First-principles data

Calculations on ordered InP₀.₂As₀.₄Sb₀.₄ in No. 12 (under +6.75% shear between [001] and [010]) with DFT-PBEsol yield a N(E) within ~0.2 eV of E_F of 0.481 states/eV per atom, a strain energy of 10.32 meV atom⁻¹ and a shear stress component of 1.980 GPa.

With DFT-PBEsol, we obtain for CaCu₅ intermetallic in No. 216 (remark: doubtful: two programs disagree under PBEsol) a direction-averaged resistivity scaling figure of merit (ρ_0λ) of 13.48 10⁻¹⁶ Ω m².

Calculations on ZnGa₂SeS₃ in No. 8 with HISS+SOC yield a reciprocal of the direction-averaged inverse hole effective mass of 0.459 m₀, a G_Hill of 32.27 GPa, a Hill-averaged Young's modulus of 80.49 GPa, a maximum zone-centre vibrational frequency of the computational cell of 370.9 cm-1, an energy of mixing ΔE_mix (reference states: ZnGa₂Se₄ and ZnGa₂S₄, both in space group I4̄2m) of 4.604 meV atom⁻¹ and a polycrystalline Poisson's ratio ν (Hill average) of 0.247.

With GW (G₀W₀@r2SCAN), we obtain for LaSeO₃F in No. 2 a calculated band gap of 7.04 eV.

With DFT (LDA), we obtain for wurtzite manganese telluride (remark: not the ground state; without LO-TO splitting) a highest Γ-point phonon frequency of 196 cm-1. Measurements on MnTe (F-43m) find a highest zone-centre phonon of 190 cm⁻¹ (film, 17 K, Raman scattering).

Calculations on TaW3Mo4 in Pmmm with AM05 (remark: doubtful: it includes the strain energy of another functional's geometry) yield an E_f of -0.06 eV atom⁻¹.

Calculations on Rb2YH5 in I4mm with DFT-PBEsol yield an atomic volume of 31.5 Å³ per atom.

Calculations on Ti₂Ru₃Bi₂ intermetallic in No. 160 with DFT-PBEsol yield an incompressibility of 173 GPa.

Calculations on sodium magnesium indium selenide (NaMg₂InSe₄) in No. 121 with DFT-HSE06 yield an atomic volume of 28.4 Å³ per atom.

With DFT-PBEsol, we obtain for Pd₅Sn intermetallic in No. 12 (+3% (010) biaxial strain) a N(E) within ~0.2 eV of E_F of 0.739 states/eV per atom, a strain energy of 12.01 meV atom⁻¹ and a mean in-plane stress (negative in compression) of 3.672 GPa.

With DFT-r2SCAN, we obtain for barium aluminum selenide (BaAl₂Se₄) in No. 66 an E_f of -1.53 eV atom⁻¹.

With MS1, we obtain for scandium indium yttrium nitride (Sc₂InY₂N₅) in No. 107 a calculated minimum direct band gap of 0.749 eV.

Calculations on MgGeO3 in P21/m with SevenNet-0+D3(BJ) (machine-learned potential) (remark: without LO-TO splitting) yield a highest Γ-point phonon frequency of 845 cm-1. In experiments on MgGeO3 (R-3), the highest zone-centre phonon is 722 cm⁻¹ (powder, Raman and infrared spectroscopy).

With LAK, we obtain for Y₂ScGa₆ intermetallic in No. 191 an atomic volume of 20.8 Å³ per atom.

With PET-MAD-S 1.6 (machine-learned potential), we obtain for LaIrZn intermetallic in No. 187 (+0.8% uniaxial deformation along [11̄00]) an atomic volume of 21.7 Å³ per atom.

Calculations on Cu₂CdSnSTe₃ in No. 8 (2 GPa) with MACE-MPA-0 (machine-learned potential) (remark: without LO-TO splitting) yield a highest Γ-point phonon frequency of 285 cm-1.